B1 MgSe / PBE+D2 / volume: 20 Å³/atom
S₂V in I-42d, No. 122 / MACE-MPA-0 (machine-learned potential) / volume: 25 Å³/atom
ordered Na₀.₅Li₀.₅BiTe₂ in I-4m2, No. 119, 1 + 1 superlattice / DFT-PBEsol / volume: 30 Å³/atom
Sn in P6/mmm, No. 191 / DFT-r2SCAN / volume: 28 Å³/atom; vs measured: Sn (I41/amd): volume = 27.05 Å³/atom (diffraction)